Computed values

rSCAN predicts that the (1 0 0) facet of Ti2SiGe (No. 31) (5.5 Å slab) has a work function of 4.19 eV.
r2SCAN gives an In-for-Pt substitution in a sheet of PtTe2 (platinum ditelluride) (doped with 25% indium) a work function of 5.04 eV.
PBE+D3(BJ) gives a nanosheet of NbWS2Se2 (No. 8) (1 layer thick) a work function of 5.61 eV.
PBEsol predicts that the (1 1 0) facet of fcc iridium (No. 225) (16.3 Å slab) has a work function of 5.07 eV. Experimentally, it has a work function of 5.42 eV (single crystal, (110) face, recommended value from a review of measurements).
PBEsol predicts that the (0 1 0) facet of FePdNi (No. 44) (8.8 Å slab) has a work function of 4.67 eV.
LDA gives a nanosheet of MoReS4 (No. 12) (2L) a work function of 4.70 eV.
PBEsol gives the (100) surface of AuBiTe4 (P2/m) (11.7 Å film) a work function of 4.94 eV.
MS2 gives an Al-for-Ge substitution in a sheet of GeSe (germanium monoselenide) (doped with 25% aluminum) a work function of 3.70 eV.
r2SCAN predicts that the (0001) facet of t-tellurium (10.0 Å slab) has a work function of 4.44 eV. Measurements on Te (hexagonal, P3121) find a work function of 4.95 eV.
PBE predicts that the (001) surface of epsilon-FeSi (P213) (8.9 Å film) (remark: doubtful) has a work function of 4.56 eV.
r2SCAN gives a slab cut parallel to the (110) plane of MoNiSi (~10 Å thick, indexed on the ordered crystal's axes, outermost Mo replaced by V) (remark: doubtful) a work function of 4.63 eV.
PBE gives the (1 1 0) facet of face-centered cubic titanium (5.7 Å slab) a work function of 3.34 eV. In experiments on Ti (hcp, P63/mmc), the work function is 4.33 eV.
PBEsol gives the (0 0 1) facet of Co (cobalt) (No. 225) (12.2 Å slab) a work function of 4.80 eV. Experiment gives Co (fcc, Fm-3m) a work function of 5 eV.
PBEsol gives a slab cut parallel to the (110) plane of PtNiGeSi (~7 Å thick ({110} of the parent tetragonal lattice), outermost Ge replaced by V) a work function of 4.85 eV.
vdW-DF-C09 gives a nanosheet of ZrSeTe (No. 156) (1 layer thick) a work function of 4.95 eV.
LDA predicts that a (110) film of GaCo (about 12 Å thick, with Ti for the outermost Ga) has a work function of 4.87 eV.
PBEsol gives the (1 1 0) facet of ScCoTe (No. 216) (6.3 Å slab) a work function of 3.59 eV.
PBEsol predicts that the (110) surface of Nb (Im-3m) (11.7 Å film) has a work function of 4.25 eV. In experiments on it, the work function is 4.63 eV ((110) face).
LDA gives the (11-20) surface of layered LiMoO2 (R-3m) (4.1 Å film) a work function of 3.18 eV.
PBEsol gives the (10-10) facet of chromium gallium carbide MAX phase (No. 194) (9.8 Å slab) a work function of 4.02 eV.
PBEsol predicts that a nanosheet of ZrTaSnS6 has a work function of 5.66 eV.
PBE predicts that the (10-10) surface of Mo2N (P63/mmc) (9.9 Å film) has a work function of 4.64 eV. Measurements on Mo2N (phase not stated) find a work function of 5.33 eV.
PBE predicts that the (1 0 0) facet of pyrite-type palladium diselenide (6.2 Å slab) has a work function of 5.11 eV. In experiments on PdSe2 (puckered pentagonal layered, Pbca), the work function is 4.88 eV (film, 20 layers, Kelvin probe force microscopy).
r2SCAN predicts that the (001) surface of ScAu2 (I4/mmm) (13.2 Å film) has a work function of 4.78 eV.
LDA predicts that the (0 1 0) facet of ScNbSi2 (No. 31) (6.9 Å slab) (remark: doubtful) has a work function of 2.55 eV.
PBE gives a slab cut parallel to the (100) plane of FeCo2Ni2 (with a thickness of about 11 Å, orientation given in the ordered crystal's own axes) a work function of 4.62 eV.
PBE predicts that the (0 0 1) facet of B1 zirconium mononitride (15.9 Å slab) has a work function of 2.25 eV. As measured, ZrN (Fm-3m) has a work function of 3.9 eV.
PBE gives the (0 1 0) facet of Ti5CN4 (No. 71) (8.5 Å slab) a work function of 3.10 eV.
LDA predicts that the (1 0 0) facet of SnGe (No. 69) (11.0 Å slab) has a work function of 4.33 eV.
AM05 predicts that a nanosheet of TaWSe4 (No. 59) (2L) (remark: doubtful: the run may have ended in a false, metastable or unconverged electronic or spin state) has a work function of 5.32 eV.
r2SCAN predicts that a (010) film of PdIn2 (about 7 Å thick ({100} on the underlying tetragonal axes), with Au for the outermost In) has a work function of 4.83 eV.
LDA predicts that the (1 1 1) facet of Pd3In (No. 221) (6.8 Å slab) has a work function of 5.07 eV.